Task: estimate the GGA-PBEsol result for w-BN (space group #186) (+1% [0001] uniaxial strain).
Answer: cell volume per atom 5.9 A^3/atom
In experiments on unstrained BN (F-43m), the volume is 5.91 Å³/atom (diffraction).